Computed values

With r2SCAN+SOC, we obtain for rocksalt hafnium mononitride a mean density of states in a window of roughly ±0.2 eV centred on EF of 0.295 states/eV per atom, an average electron speed at the Fermi level of 10.95 10⁵ m/s, a Voigt–Reuss–Hill shear modulus of 165.2 GPa, a Hill-averaged Young's modulus of 415.1 GPa, a C11 of 613.6 GPa and a C12 of 118.7 GPa. Experimentally, it has a shear modulus of 141 GPa (isotropic average), a Young's modulus of 498 GPa (rock salt, orientation average from single-crystal elastic constants), a C11 of 679 GPa (rock salt) and a C12 of 119 GPa (rock salt). Calculations on α-NaS (space group P-62m) (+3% uniaxial strain along [11-20]) with PBE yield a CBM effective mass of 0.36 mₑ. With HSE06, we obtain for BiLi2SbO4 (space group Pmma, orthorhombic) a computed band-gap energy of 1.02 eV. Calculations on t-zirconium dioxide with PBE yield an incompressibility of 165 GPa. In experiments on ZrO2 (P21/c), the bulk modulus is 187 GPa (single crystal, average of single-crystal elastic constants from Brillouin scattering).